## BaMn₂As₂ in I4/mmm, No. 139
r2SCAN meta-GGA results
remark: without scattering by spins
lattice thermal conductivity along a at 300 K by the Boltzmann equation in r2SCAN: 4.81 W/(m K)
lattice thermal conductivity along b at 300 K by the Boltzmann equation in r2SCAN: 4.81 W/(m K)
lattice thermal conductivity along c at 300 K by the Boltzmann equation in r2SCAN: 2.59 W/(m K)
mean lattice thermal conductivity with one isotope of each element at 300 K by the Boltzmann equation in r2SCAN: 4.08 W/(m K)
lattice thermal conductivity in its best direction at 300 K by the Boltzmann equation in r2SCAN: 4.81 W/(m K)

## V₂O₅ in C2/m, No. 12
r2SCAN+rVV10 results
lattice thermal conductivity along a at 300 K by the Boltzmann equation in r2SCAN: 6.65 W/(m K)
lattice thermal conductivity along b at 300 K by the Boltzmann equation in r2SCAN: 11.76 W/(m K)
lattice thermal conductivity along c at 300 K by the Boltzmann equation in r2SCAN: 3.97 W/(m K)
free path beyond which half of the heat is carried at 300 K by the Boltzmann equation in r2SCAN: 23.7 nm
mean lattice thermal conductivity with one isotope of each element at 300 K by the Boltzmann equation in r2SCAN: 7.47 W/(m K)
share of the heat-carrying phonons' scattering that is by four-phonon collisions at 300 K by the Boltzmann equation in r2SCAN: 12.0 %
expt.: V2O5 (Pmmn): thermal conductivity = 4.4 W/(m K) (298 K)

## InAl₃As₄ in Pmn2₁, No. 31
r2SCAN+rVV10 results
lattice thermal conductivity along a at 300 K by the Boltzmann equation in r2SCAN: 25.51 W/(m K)
lattice thermal conductivity along b at 300 K by the Boltzmann equation in r2SCAN: 21.61 W/(m K)
lattice thermal conductivity along c at 300 K by the Boltzmann equation in r2SCAN: 24.30 W/(m K)
free path beyond which half of the heat is carried at 300 K by the Boltzmann equation in r2SCAN: 369.1 nm
mean lattice thermal conductivity with one isotope of each element at 300 K by the Boltzmann equation in r2SCAN: 23.87 W/(m K)
share of the heat-carrying phonons' scattering that is by four-phonon collisions at 300 K by the Boltzmann equation in r2SCAN: 12.0 %

## Cs₂Rb₈Cr₁₁Te₁₆ in Cm, No. 8
r2SCAN meta-GGA results
remark: without scattering by spins
lattice thermal conductivity along a at 300 K by the Boltzmann equation in r2SCAN: 0.34 W/(m K)
lattice thermal conductivity along b at 300 K by the Boltzmann equation in r2SCAN: 0.15 W/(m K)
lattice thermal conductivity along c at 300 K by the Boltzmann equation in r2SCAN: 0.31 W/(m K)
mean lattice thermal conductivity with one isotope of each element at 300 K by the Boltzmann equation in r2SCAN: 0.27 W/(m K)
lattice thermal conductivity in its best direction at 300 K by the Boltzmann equation in r2SCAN: 0.34 W/(m K)

## AlSb
r2SCAN meta-GGA results
lattice thermal conductivity along a at 300 K by the Boltzmann equation in r2SCAN: 61.35 W/(m K)
lattice thermal conductivity along b at 300 K by the Boltzmann equation in r2SCAN: 61.35 W/(m K)
lattice thermal conductivity along c at 300 K by the Boltzmann equation in r2SCAN: 61.35 W/(m K)
free path beyond which half of the heat is carried at 300 K by the Boltzmann equation in r2SCAN: 345.5 nm
mean lattice thermal conductivity with one isotope of each element at 300 K by the Boltzmann equation in r2SCAN: 64.86 W/(m K)
share of the heat-carrying phonons' scattering that is by four-phonon collisions at 300 K by the Boltzmann equation in r2SCAN: 23.8 %
expt.: thermal conductivity = 0.57 W/(cm K), or 57 W/(m K) (300 K, lattice part), thermal conductivity = 60 W/(m K) (sphalerite, 300 K)

## Ba₄PdAs₂ in Cc, No. 9
r2SCAN+rVV10 results
lattice thermal conductivity along a at 300 K by the Boltzmann equation in r2SCAN: 0.83 W/(m K)
lattice thermal conductivity along b at 300 K by the Boltzmann equation in r2SCAN: 0.86 W/(m K)
lattice thermal conductivity along c at 300 K by the Boltzmann equation in r2SCAN: 0.89 W/(m K)
free path beyond which half of the heat is carried at 300 K by the Boltzmann equation in r2SCAN: 19.0 nm
mean lattice thermal conductivity with one isotope of each element at 300 K by the Boltzmann equation in r2SCAN: 0.87 W/(m K)
share of the heat-carrying phonons' scattering that is by four-phonon collisions at 300 K by the Boltzmann equation in r2SCAN: 7.5 %

## ZnSnAsP in I212121
r2SCAN meta-GGA results
lattice thermal conductivity along a at 300 K by the Boltzmann equation in r2SCAN: 23.82 W/(m K)
lattice thermal conductivity along b at 300 K by the Boltzmann equation in r2SCAN: 25.03 W/(m K)
lattice thermal conductivity along c at 300 K by the Boltzmann equation in r2SCAN: 22.60 W/(m K)
free path beyond which half of the heat is carried at 300 K by the Boltzmann equation in r2SCAN: 683.0 nm
mean lattice thermal conductivity with one isotope of each element at 300 K by the Boltzmann equation in r2SCAN: 24.61 W/(m K)
share of the heat-carrying phonons' scattering that is by four-phonon collisions at 300 K by the Boltzmann equation in r2SCAN: 11.0 %
expt.: ZnSnAsP (alloy, I-42d): thermal conductivity = 2.3 W/(m K) (300 K, flash thermal diffusivity)

## YAlO3 in Pnma
r2SCAN meta-GGA results
lattice thermal conductivity along a at 300 K by the Boltzmann equation in r2SCAN: 9.74 W/(m K)
lattice thermal conductivity along b at 300 K by the Boltzmann equation in r2SCAN: 12.29 W/(m K)
lattice thermal conductivity along c at 300 K by the Boltzmann equation in r2SCAN: 11.84 W/(m K)
free path beyond which half of the heat is carried at 300 K by the Boltzmann equation in r2SCAN: 79.8 nm
mean lattice thermal conductivity with one isotope of each element at 300 K by the Boltzmann equation in r2SCAN: 11.32 W/(m K)
share of the heat-carrying phonons' scattering that is by four-phonon collisions at 300 K by the Boltzmann equation in r2SCAN: 3.3 %
expt.: thermal conductivity = 11 W/(m K) (orthorhombic)

## NiPtS2Cl2 in P2/m
r2SCAN+rVV10 results
remark: without scattering by spins
lattice thermal conductivity along a at 300 K by the Boltzmann equation in r2SCAN: 20.00 W/(m K)
lattice thermal conductivity along b at 300 K by the Boltzmann equation in r2SCAN: 24.05 W/(m K)
lattice thermal conductivity along c at 300 K by the Boltzmann equation in r2SCAN: 1.18 W/(m K)
mean lattice thermal conductivity with one isotope of each element at 300 K by the Boltzmann equation in r2SCAN: 15.37 W/(m K)
lattice thermal conductivity in r2SCAN with dispersion forces at 300 K in the best direction: 24.1 W/(m K)

## CuCdAuSiTe4 in Pc
r2SCAN+rVV10 results
lattice thermal conductivity along a at 300 K by the Boltzmann equation in r2SCAN: 0.54 W/(m K)
lattice thermal conductivity along b at 300 K by the Boltzmann equation in r2SCAN: 0.33 W/(m K)
lattice thermal conductivity along c at 300 K by the Boltzmann equation in r2SCAN: 0.39 W/(m K)
free path beyond which half of the heat is carried at 300 K by the Boltzmann equation in r2SCAN: 19.0 nm
mean lattice thermal conductivity with one isotope of each element at 300 K by the Boltzmann equation in r2SCAN: 0.43 W/(m K)
share of the heat-carrying phonons' scattering that is by four-phonon collisions at 300 K by the Boltzmann equation in r2SCAN: 29.7 %

## AgCd₂InS₄ in Cm, No. 8
r2SCAN+rVV10 results
lattice thermal conductivity along a at 300 K by the Boltzmann equation in r2SCAN: 0.96 W/(m K)
lattice thermal conductivity along b at 300 K by the Boltzmann equation in r2SCAN: 1.50 W/(m K)
lattice thermal conductivity along c at 300 K by the Boltzmann equation in r2SCAN: 0.96 W/(m K)
free path beyond which half of the heat is carried at 300 K by the Boltzmann equation in r2SCAN: 7.0 nm
mean lattice thermal conductivity with one isotope of each element at 300 K by the Boltzmann equation in r2SCAN: 1.14 W/(m K)
share of the heat-carrying phonons' scattering that is by four-phonon collisions at 300 K by the Boltzmann equation in r2SCAN: 36.6 %

## ZnGa₄P₄S in R3m, No. 160
r2SCAN+rVV10 results
lattice thermal conductivity along a at 300 K by the Boltzmann equation in r2SCAN: 36.10 W/(m K)
lattice thermal conductivity along b at 300 K by the Boltzmann equation in r2SCAN: 36.10 W/(m K)
lattice thermal conductivity along c at 300 K by the Boltzmann equation in r2SCAN: 26.12 W/(m K)
free path beyond which half of the heat is carried at 300 K by the Boltzmann equation in r2SCAN: 338.1 nm
mean lattice thermal conductivity with one isotope of each element at 300 K by the Boltzmann equation in r2SCAN: 34.88 W/(m K)
share of the heat-carrying phonons' scattering that is by four-phonon collisions at 300 K by the Boltzmann equation in r2SCAN: 15.3 %

## La₂Hf₂O₅S₂ in I4/mmm, No. 139
r2SCAN meta-GGA results
lattice thermal conductivity along a at 300 K by the Boltzmann equation in r2SCAN: 11.90 W/(m K)
lattice thermal conductivity along b at 300 K by the Boltzmann equation in r2SCAN: 11.90 W/(m K)
lattice thermal conductivity along c at 300 K by the Boltzmann equation in r2SCAN: 4.86 W/(m K)
free path beyond which half of the heat is carried at 300 K by the Boltzmann equation in r2SCAN: 61.2 nm
mean lattice thermal conductivity with one isotope of each element at 300 K by the Boltzmann equation in r2SCAN: 9.58 W/(m K)
share of the heat-carrying phonons' scattering that is by four-phonon collisions at 300 K by the Boltzmann equation in r2SCAN: 5.6 %

## Cu₂BeGeTe₄ in I4̄, No. 82
r2SCAN+rVV10 results
lattice thermal conductivity along a at 300 K by the Boltzmann equation in r2SCAN: 12.92 W/(m K)
lattice thermal conductivity along b at 300 K by the Boltzmann equation in r2SCAN: 12.92 W/(m K)
lattice thermal conductivity along c at 300 K by the Boltzmann equation in r2SCAN: 11.86 W/(m K)
free path beyond which half of the heat is carried at 300 K by the Boltzmann equation in r2SCAN: 169.0 nm
mean lattice thermal conductivity with one isotope of each element at 300 K by the Boltzmann equation in r2SCAN: 12.96 W/(m K)
share of the heat-carrying phonons' scattering that is by four-phonon collisions at 300 K by the Boltzmann equation in r2SCAN: 13.7 %

## Ag₂SiO₃ in P2₁/c, No. 14
r2SCAN meta-GGA results
lattice thermal conductivity along a at 300 K by the Boltzmann equation in r2SCAN: 1.05 W/(m K)
lattice thermal conductivity along b at 300 K by the Boltzmann equation in r2SCAN: 1.47 W/(m K)
lattice thermal conductivity along c at 300 K by the Boltzmann equation in r2SCAN: 1.92 W/(m K)
free path beyond which half of the heat is carried at 300 K by the Boltzmann equation in r2SCAN: 2.1 nm
mean lattice thermal conductivity with one isotope of each element at 300 K by the Boltzmann equation in r2SCAN: 1.36 W/(m K)
share of the heat-carrying phonons' scattering that is by four-phonon collisions at 300 K by the Boltzmann equation in r2SCAN: 12.9 %

## ZnGaGeN₃ in Pna2₁, No. 33
r2SCAN meta-GGA results
lattice thermal conductivity along a at 300 K by the Boltzmann equation in r2SCAN: 60.44 W/(m K)
lattice thermal conductivity along b at 300 K by the Boltzmann equation in r2SCAN: 68.97 W/(m K)
lattice thermal conductivity along c at 300 K by the Boltzmann equation in r2SCAN: 78.03 W/(m K)
free path beyond which half of the heat is carried at 300 K by the Boltzmann equation in r2SCAN: 582.2 nm
mean lattice thermal conductivity with one isotope of each element at 300 K by the Boltzmann equation in r2SCAN: 74.53 W/(m K)
share of the heat-carrying phonons' scattering that is by four-phonon collisions at 300 K by the Boltzmann equation in r2SCAN: 3.4 %